{"formula": "Al3NbNiW", "sg": "No. 160", "xc": "AM05", "volume per atom [Å3/atom]": 14}
{"formula": "Ag2Fe2SeTe3", "sg": "No. 5", "xc": "HISS", "remark": "not the ground state", "volume per atom [Å3/atom]": 29}
{"formula": "hexagonal cadmium(II) sulfide", "case": "ε_[0001] = -1%, uniaxial", "experiment": "unstrained CdS (P63mc): volume 25.12 Å³/atom (diffraction)", "xc": "MACE-MPA-0 (machine-learned potential)", "volume per atom [Å3/atom]": 26}
{"formula": "Zn2SeTe", "sg": "P3m1", "case": "at 0.5 GPa", "xc": "Stillinger-Weber (force field)", "volume per atom [Å3/atom]": 25}
{"formula": "BBaIr2P", "sg": "No. 107", "xc": "SevenNet-l3i5 (machine-learned potential)", "volume per atom [Å3/atom]": 19}
{"formula": "AlAs3Ga3P", "sg": "No. 160", "case": "(11-20) plane strained biaxially by -1.2%", "xc": "DFT (PBEsol)", "volume per atom [Å3/atom]": 22}
{"formula": "GaTi2Zn3", "sg": "No. 25", "xc": "DFT (r2SCAN)", "volume per atom [Å3/atom]": 15}
{"formula": "omega-molybdenum", "experiment": "Mo (Im-3m): volume 15.58 Å³/atom (diffraction)", "xc": "SevenNet-0 (machine-learned potential)", "volume per atom [Å3/atom]": 16}
{"formula": "BaSr2CaSe4", "sg": "P2/m", "case": "-1% uniaxial strain along [100]", "xc": "hybrid DFT (HSE06)", "volume per atom [Å3/atom]": 31}
{"formula": "Mo4NbTi", "sg": "No. 156", "xc": "DFT (r2SCAN)", "volume per atom [Å3/atom]": 16}
{"formula": "MgHfPtZn", "sg": "F-43m", "case": "-0.75% biaxial strain in the (001) plane", "xc": "hybrid DFT (HSE06)", "volume per atom [Å3/atom]": 17}
{"formula": "IrV", "sg": "No. 63", "experiment": "IrV (P4/mmm): volume 14.00 Å³/atom (diffraction)", "xc": "DFT (PBEsol)", "volume per atom [Å3/atom]": 13}
{"formula": "Au2CsK3P2", "sg": "No. 6", "xc": "DFT (r2SCAN)", "volume per atom [Å3/atom]": 30}
{"formula": "CoGeMg", "sg": "No. 129", "case": "(001) plane strained biaxially by -0.75%", "xc": "optPBE-vdW", "volume per atom [Å3/atom]": 15}
{"formula": "AlGeMo6", "sg": "No. 200", "xc": "DFT-LDA", "volume per atom [Å3/atom]": 15}
{"formula": "Ag2HgS3SeSn", "sg": "No. 8", "xc": "PET-MAD-S 1.6 (machine-learned potential)", "volume per atom [Å3/atom]": 25}
{"formula": "Ga4P4SZn", "sg": "No. 160", "xc": "DFT (PBEsol)", "volume per atom [Å3/atom]": 20}
{"formula": "B4InSc3", "sg": "No. 47", "xc": "OFR2", "volume per atom [Å3/atom]": 13}
{"formula": "2H-CuO2Y", "xc": "LDA+U", "volume per atom [Å3/atom]": 15}
{"formula": "ordered Si0.4375Ge0.5625", "sg": "No. 156", "case": "ε_[0001] = +2.4%, uniaxial", "xc": "Tersoff (force field)", "volume per atom [Å3/atom]": 22}
{"formula": "CaHfNa2Te4", "sg": "No. 10", "xc": "DFT (PBEsol)", "volume per atom [Å3/atom]": 30}
{"formula": "BaINaO6Sr", "sg": "No. 146", "xc": "DFT (PBEsol)", "volume per atom [Å3/atom]": 18}
{"formula": "Au2IrMg3", "sg": "No. 123", "xc": "rMS-RPBEl", "volume per atom [Å3/atom]": 17}
{"formula": "Ca5O6V", "sg": "No. 12", "case": "ε_[010] = -2%, uniaxial", "xc": "r2SCANh", "remark": "not the ground state", "volume per atom [Å3/atom]": 13}
{"formula": "CsCl-type KH", "sg": "Pm-3m", "case": "-2.4% biaxial strain in the (001) plane", "experiment": "unstrained KH (Fm-3m): volume 23.15 Å³/atom (diffraction)", "xc": "r2SCAN+D4", "volume per atom [Å3/atom]": 18}
{"formula": "Sn2CSi5", "sg": "P-42m", "xc": "TM", "volume per atom [Å3/atom]": 20}
{"formula": "Co3CuTi2", "sg": "No. 166", "xc": "DFT (r2SCAN)", "remark": "doubtful: the cells may be in different spin or electronic states, so their differences needn't come from the stated change", "volume per atom [Å3/atom]": 13}
{"formula": "AgCu3Pt2", "sg": "No. 156", "xc": "PET-OMat-S (machine-learned potential)", "volume per atom [Å3/atom]": 14}
{"formula": "LaAuSb", "sg": "P63mc", "experiment": "LaAuSb (P63/mmc): volume 26.13 Å³/atom (295 K, diffraction)", "xc": "DFT (PBEsol)", "volume per atom [Å3/atom]": 26}
{"formula": "As2CsV", "sg": "No. 227", "xc": "DFT (r2SCAN)", "volume per atom [Å3/atom]": 36}
{"formula": "LaAu4", "sg": "I4/mmm", "xc": "optB86b-vdW", "volume per atom [Å3/atom]": 22}
{"formula": "BaZrAs2O8", "sg": "P-3", "xc": "DFT-LDA", "volume per atom [Å3/atom]": 15}